Calculated properties

When Ra2YBiO6 (Fm-3m) (temperature: 300) is calculated with Boltzmann equation in r²SCAN, the average κL at 300 K (BTE, r2SCAN) is 3.80 W m-1 K-1, the lowest principal lattice thermal conductivity at 300 K from the phonon Boltzmann equation with r2SCAN force constants is 3.80 W m-1 K-1, the lattice thermal conductivity anisotropy ratio κ_max/κ_min at 300 K (BTE, r2SCAN) is 1.00, the mean relative phonon linewidth at 300 K (BTE, r2SCAN) is 2.75 % and the relative coherence contribution to the lattice thermal conductivity at 300 K (BTE, r2SCAN) is 7.55 %.
When Mg₄Pt₇Ga₆ (#229) is calculated with r2SCAN, the density ρ is 11.38 g/cm3, the energy above the convex hull of competing phases is 3 meV/atom, the E_coh per atom is 4.51 eV per atom and the electronic density of states at the Fermi level N(EF) is 0.34 per eV per atom.
When the (0001) surface of Sc3Au3SnGe2 (P3m1) is calculated with r2SCAN (remark: may be polar), the E_surf is 1.3 J m-2.
We ran r2SCAN on AgGaS2 (Pmc21) and found that its average volume per atom is 22 A^3/atom. In the lab, AgGaS2 (I-42d) shows a volume of 21.30 Å³/atom (diffraction).
When Ca₂CrVO₆ (#14) is calculated with r²SCAN+U, the formation energy per atom is -2.9 eV per atom.
We ran r2SCAN on Y3RuO (Pnma) (spin-orbit: if heavy) and found that its electrical resistivity of a square nanowire 8 nm wide at 300 K (r2SCAN, with any SOC correction) is 118.3 uOhm cm.
When Li19Cu2Zn3Si8 (P-4) is calculated with r2SCAN, the density ρ is 2.61 g/cm3, the energy above the convex hull of competing phases is 26 meV/atom, the E_coh per atom is 2.75 eV per atom and the electronic density of states at the Fermi level N(EF) is 0.23 per eV per atom.
We ran r²SCAN+rVV10 on PtSiS (#29) and found that its shear modulus is 93 GPa and its Young's modulus (Y) is 233 GPa.
We ran G0W0 with spin-orbit coupling on Cd4Te3S (P3m1) and found that its theoretical bandgap energy is 1.1 eV.
When Sr₄Dy₂NiAl₂O₁₁ (#12) is calculated with r2SCAN, the density ρ is 6.40 g/cm3 and the energy above the convex hull of competing phases is -1 meV/atom.
When γ-Y₂Si₂O₇ is calculated with HSE06, the theoretical lowest direct bandgap is 6.80 eV.
We ran phonons alone in r²SCAN, at 300 K on Ni₂GaAl₂ (#107) and found that its r2SCAN electron mean free path at 300 K, including any spin-orbit correction is 10.9 nm and its resistivity due to electron-phonon scattering at 300 K is 12.95 uOhm cm.
We ran r2SCAN on the Hg₃AlSn₂F₉(11-1) surface (#12) (remark: perhaps lowered by a distortion) and found that its E_surf is 0.1 J m-2.
When Sn₂SiS₄ (#4) is calculated with r²SCAN+rVV10, the bulk modulus B is 25 GPa.
We ran r2SCAN on MoSi (P-6m2) and found that its formation energy per atom is -0.3 eV per atom.
We ran r2SCAN on W₂CoNi₄ (#12) and found that its formation energy per atom is 0.0 eV per atom.
We ran r2SCAN on W₂IrB₂ (#71) and found that its bulk modulus B is 355 GPa.
When the Ta₃Cu(211) surface (#223) is calculated with r2SCAN, the E_surf is 2.4 J m-2.
We ran r2SCAN on ZnAl2SnN4 (I-42m) and found that its net magnetization is 0.0 μB/atom.
We ran r2SCAN on ScAg₃ (#139) and found that its formation energy per atom is -0.2 eV per atom.
We ran r2SCAN on LiCu₂Zn₂Al₇ (#123) and found that its net magnetization is 0.0 μB/atom.
We ran r²SCAN+rVV10 on Cd3SiAs3 (P2/c) and found that its bulk modulus B is 60 GPa.
When Zn₄Sb₂Te₃ (#17) is calculated with G0W0@r²SCAN (with r²SCAN's spin-orbit coupling added), the theoretical G0W0+SOC direct band gap is 1.88 eV and the theoretical G₀W₀+SOC gap difference Eg(direct) − Eg(fundamental) is 0.18 eV.
We ran r2SCAN on the Mg₂GeTa₂O₉(01-18) surface (#161) and found that its E_surf is 1.4 J m-2.